Ba2 Mg1 Se5 Zr1 [Cmc21] was studied in r²SCAN+rVV10, where its E(VB) − E(VB−1) equals 0.03 eV.
Cd1 Cs1 F5 Tl2 [Immm] was studied in r²SCAN+SOC, where its bandgap (r2SCAN, SOC included) equals 3.64 eV.
H6 N2 Rb1 Te1 [C2/c] was studied in DFT-HSE06, where its theoretical energy gap equals 0.0 eV.
Ag1 Ca2 La1 Se4 [P2/m] was studied in r²SCAN+rVV10 shifted to the HSE06 gap, where its refractive index extrapolated to infinite wavelength equals 2.48, its ε∞ equals 6.14, its n at 589 nm equals 2.66, its birefringence Δn at long wavelengths equals 0.051, its birefringence (λ = 589 nm) equals 0.058 and its absorption threshold for vertical transitions at α = 1 μm⁻¹ equals 2.90 eV.
Within r²SCAN+rVV10, K3Ce2PrS6 [C2/m] (remark: 4f levels left out) is found to have a theoretical lowest direct bandgap of 0.76 eV.
Within r²SCAN+rVV10, trifluorophenylboronic acid (C6H4BF3O2) [P21/c] is found to have a volume per atom of 10 Å³ per atom. As measured, it has a volume of 10.10 Å³/atom (100 K, diffraction).
Within DFT-r2SCAN, rhombohedral Cr2S3 [R-3] is found to have an occupation n_3d per Cr atom of 4.7, a band center ε_3d − E_VBM of occupied Cr states of -2.27 eV, an occupation n_3p per S atom of 4.7 and a band center ε_3p − E_VBM of occupied S states of -3.07 eV.
Within r²SCAN+U shifted to the HSE06 gap, Cr1 F3 Tl1 [P4/mbm] is found to have a theoretical energy difference ΔE (absorption onset minus band gap) of 0.22 eV, an absorption threshold for vertical transitions at α = 10 μm⁻¹ of 3.17 eV, a direct optical absorption coefficient α at λ = 589 nm of 0.00 per μm and a limiting efficiency of a 0.5-micrometre-thick solar cell based on the direct absorption spectrum of 8.8 %.
Fr1 H4 Rh1 [C2/c] was studied in DFT-r2SCAN, where its E(VB) − E(VB−1) equals 0.00 eV.
Within DFT-r2SCAN, Pd4 Pt1 Sc1 [Cmmm] is found to have a real permittivity ε′ at 633 nm of -1.1 and an imaginary permittivity ε″ at 633 nm of 20.
Cr1 F4 Mg1 [C2/c] was studied in r²SCAN+U, where its VB effective density of states at 300 K equals 1.1e+21 per cm³ and its energy offset ΔE to the next same-spin valence band equals 0.00 eV.
B2 In1 Nb3 [P63/mmc] was studied in DFT-r2SCAN, where its interband contribution to ε2 at 3 eV equals 20 and its interband contribution to ε2 at 5 eV equals 12.
1T-chromium disulfide was studied in r²SCAN+rVV10, where its bulk resistivity times mean free path along the axis where the product is largest equals 20.3 ×10⁻¹⁶ Ω m² and its degree of transport spin polarisation equals 61 %.
Within DFT-r2SCAN, InGa3 [Fm-3m] is found to have an occupation n_5s per In atom of 1.1, a barycentre of the filled part of the In 5s band referenced to the Fermi energy of -4.80 eV, an occupation n_5p per In atom of 1.7, a barycentre of the filled part of the In 5p band referenced to the Fermi energy of -4.41 eV, an occupation n_4s per Ga atom of 1.3 and a barycentre of the filled part of the Ga 4s band referenced to the Fermi energy of -4.99 eV.
Al2 Ga3 Hf3 [Cmcm] was studied in DFT-r2SCAN, where its NN Ga–Al separation equals 2.48 Å and its NN Hf–Ga separation equals 2.79 Å.
Within DFT-r2SCAN, La6MgZn5 [Immm] is found to have an average partial charge on lanthanum by Bader partitioning of 1.03 e, an average partial charge on magnesium by Bader partitioning of -0.04 e and an average partial charge on zinc by Bader partitioning of -1.23 e.
Within DFT-r2SCAN, Ba5 Ga1 Mg4 [P4/mmm] (remark: metallic, and in good metals electrons carry most of the heat) is found to have a bulk-to-shear modulus ratio of 1.47, a longitudinal sound velocity of 3.13 km s⁻¹, a vt of 1.87 km s⁻¹, an average speed of sound of 2.07 km s⁻¹, a Debye characteristic temperature of 180 K and a minimum lattice thermal conductivity κ_min of 0.33 W/mK.
Pt9Sn2Ge [P4/mmm] was studied in DFT-r2SCAN, where its CIELAB lightness L* equals 83, its CIE 1976 a* coordinate equals -3, its b* (CIELAB color) equals 1 and its metric chroma C*ab equals 3.
Within DFT-r2SCAN, Ba4 La2 O12 Ru1 Sb1 [C2/m] is found to have an EFG Vzz (La) of -2.79 ×10²¹ V/m², a La quadrupolar asymmetry parameter ηQ of 0.66, an unsigned quadrupole coupling constant (QCC) of La of 13.9 MHz, a highest nuclear quadrupole resonance frequency of lanthanum of 2.84 MHz, an EFG Vzz (Ru) of -0.48 ×10²¹ V/m² and a Ru quadrupolar asymmetry parameter ηQ of 0.83.
B2 Ru1 Tb1 [Pnma] was studied in DFT-r2SCAN, where its unscreened Drude plasma frequency ħω_p equals 2.36 eV, its lowest unscreened intraband plasma energy over electric-field directions equals 2.20 eV, its lowest plasmon energy equals 19.12 eV, its opaque-surface solar absorptance α_sol equals 50 %, its luminous transmittance of a 10 nm thick film equals 24 % and its hyperbolic bandwidth equals 0.00 eV.
Al1 Pd6 Pt3 [P21/m] was studied in DFT-r2SCAN, where its EFG Vzz (Al) equals 0.75 ×10²¹ V/m², its Al quadrupolar asymmetry parameter ηQ equals 0.93, its unsigned quadrupole coupling constant (QCC) of Al equals 2.66 MHz and its highest nuclear quadrupole resonance frequency of aluminum equals 0.711 MHz.
Fe4 Ge4 Sc3 [Immm] was studied in DFT-r2SCAN, where its EFG Vzz (Fe) equals -4.73 ×10²¹ V/m² and its Fe quadrupolar asymmetry parameter ηQ equals 0.60.
Within DFT-r2SCAN, Sr4Sb6O19 [I23] is found to have a NN Sb–O separation of 1.96 Å and a NN Sr–O separation of 2.39 Å.
Within r²SCAN+rVV10, Er7 I12 Ir1 [R-3] is found to have a NN Er–Ir separation of 2.64 Å and a NN Er–I separation of 3.00 Å.
Within r²SCAN+rVV10, Cs2TlI5 [I4mm] is found to have a NN Tl–I separation of 2.83 Å and a NN Cs–I separation of 4.03 Å.
As6 Sc5 Ti1 [C2/m] was studied in DFT-r2SCAN, where its mean interband ε″ (800–2500 nm) equals 11.
Within r²SCAN+rVV10, Se2 Te2 Y3 [C2/m] is found to have an elastic modulus c46 of -2.6 GPa.
Sr2CuAu4Al3 [P-4m2] was studied in DFT-r2SCAN, where its volume per atom equals 21 Å³ per atom.
Within DFT-r2SCAN, Ru3 V2 W1 [P4/mmm] is found to have a heat of formation of -0.2 eV per atom.
Within DFT-r2SCAN, Ca2MgAu2In3 [Cm] is found to have an occupation n_5d per Au atom of 9.7, a barycentre of the filled part of the Au 5d band referenced to the Fermi energy of -5.11 eV, an occupation n_5s per In atom of 1.4, a barycentre of the filled part of the In 5s band referenced to the Fermi energy of -5.62 eV, an occupation n_5p per In atom of 2.7 and a barycentre of the filled part of the In 5p band referenced to the Fermi energy of -2.61 eV.
Ag4 Mg1 O6 [R-3m] was studied in DFT-r2SCAN, where its hull distance equals 88 meV/atom, its crystal binding energy relative to isolated atoms equals 3.32 eV per atom and its theoretical density equals 5.22 g/cm^3.
CuSeO3·2H2O [P212121] was studied in r²SCAN+U, where its hull distance equals 0.0 meV/atom and its theoretical density equals 3.37 g/cm^3. Experimentally, it has a density of 3.31 g/cm³ (orthorhombic, 298 K).